Calculated properties

crystal  space group  case  method  remark  volume [A^3/atom]  observed
fluorite-type radium difluoride  -  -  HSE06  -  21.8  volume 21.65 Å³/atom (diffraction)
silver tetracyanoborate (AgBC<sub>4</sub>N<sub>4</sub>)  P-43m  -3% uniaxial strain along [001]  r2SCAN  -  18.9  -
Pb<sub>2</sub>Sn<sub>2</sub>S<sub>3</sub>Se  Pmmm  -  r2SCAN+SOC  -  26.2  -
W2Rh  Fd-3m  -  r2SCAN  -  16.1  -
ordered InP<sub>0.5</sub>As<sub>0.5</sub>  P3m1  -  r2SCAN  -  27.1  -
lanthanum cobalt phosphide (LaCoP)  I4<sub>1</sub>md  -  optB88-vdW  -  19.0  -
Ti<sub>3</sub>HfC<sub>2</sub>N<sub>2</sub>  I4/mmm  -  HISS  -  10.2  -
Ga3AlPAs3  Amm2  -  r2SCAN  -  22.1  -
tantalum germanide (Ta<sub>2</sub>Ge)  I4/mmm  -  r2SCAN+SOC  -  17.0  -
BeCdSn2SbAs3  Cm  -3.6% biaxial strain in the (001) plane  SG4  -  25.1  -
intermetallic ScFeAu<sub>4</sub>  P4/mmm  -  PBEsol  -  16.7  -
intermetallic MnCo<sub>2</sub>Ga<sub>3</sub>  P4/mmm  -  PBEsol  -  11.9  -
ordered Cd<sub>0.5</sub>Zn<sub>0.5</sub>O  P6<sub>3</sub>/mmc  -  r2SCAN  -  15.1  -
BeO  P63/m  -  PET-OMAD-S (machine-learned potential)  -  8.1  BeO (P63mc): volume 6.90 Å³/atom (diffraction)
platinum nickel sulfide (PtNi<sub>3</sub>S<sub>6</sub>)  R3  -  r2SCAN  -  15.5  -
Cd<sub>3</sub>SnSSe<sub>3</sub>  R3m  at 1 GPa  rev-vdW-DF2  -  23.7  -
K2MgGeSe4  I-42m  -  MS-B86bl  -  29.4  -
magnesium cadmium mercury selenide (MgCd<sub>2</sub>HgSe<sub>4</sub>)  I-42m  +1.2% biaxial strain in the (001) plane  PET-MAD-S 1.6 (machine-learned potential)  -  28.6  -
BiSe<sub>2</sub>S<sub>3</sub>F  P1  -  LDA  -  22.0  -
intermetallic HfZr<sub>2</sub>Al  I4/mmm  -  rev-vdW-DF2  -  20.6  -
Pt2Si  I4/mmm  -2.4% biaxial strain in the (100) plane  HSE06  -  15.0  unstrained Pt2Si (I4/mmm): volume 15.49 Å³/atom (diffraction)
ruthenium palladium phosphide (RuPdP)  F-43m  -  SCAN  -  14.2  -
intermetallic VAu<sub>3</sub>  P4/mmm  -  r2SCAN+rVV10  not the ground state; doubtful  16.3  -
InPS<sub>3</sub>  Immm  -  PBEsol  -  22.6  -
Zn<sub>4</sub>CdS<sub>2</sub>Te<sub>3</sub>  R3m  -  HSE06  -  26.4  -
intermetallic MgScPdCu  F-43m  -  MACE-MPA-0 (machine-learned potential)  -  17.0  -
TiZrNSe  R3m  -  AM05  -  14.1  -
intermetallic SrRuIrGa<sub>2</sub>  I-4m2  -  r2SCAN+SOC  -  19.2  -
intermetallic AgNbMoAl  P4mm  -  r2SCAN  -  16.9  -
scandium aluminum silicide (ScAl<sub>2</sub>Si<sub>2</sub>)  P-3m1  -  r2SCAN-L  -  18.3  -
sodium cadmium tin selenide (Na<sub>2</sub>CdSnSe<sub>4</sub>)  I-4  -  optB88-vdW  -  31.0  -
CuZnHgBS4  I-4  -  r2SCAN  -  17.8  -